Calculated properties

Q: What does HSE06 give for Ga4AlAs5 (space group R3m)?
A: The calculated E_g^dir is 1.546 eV.
When Al0.2Ga0.8As (alloy, F-43m) is measured, the band gap is 1.76 eV (film, low temperature, -400 mV bias, photocurrent onset).

Q: What does GGA-PBEsol give for orthorhombic tellurium dioxide (TeO₂) (space group Fdd2) (+2% uniaxial strain along [010], other dimensions held) (remark: doubtful: it relaxed to a cell whose proportions differ from the given one's by over 8%)?
A: The calculated E_g^dir is 3.551 eV.
Experiment gives unstrained TeO2 (alpha-TeO2 (paratellurite), P41212) a smallest direct gap of 3.79 eV (powder, diffuse reflectance spectroscopy).

Q: What does PBE0 give for monoclinic Mg₆SSe₂Te₃ (space group Pm) (-2.4% biaxial strain in the (100) plane)?
A: The calculated E_g^dir is 3.431 eV.

Q: What does HSE06 give for cubic NbOsBi (space group F4̄3m)?
A: The calculated E_g^dir is 2.147 eV, the hole effective mass (harmonic mean over directions) is 0.481 m0, the VRH shear modulus G is 65.59 GPa, the Hill-averaged Young's modulus is 176.3 GPa, the c11 is 290.7 GPa and the c12 is 137.7 GPa.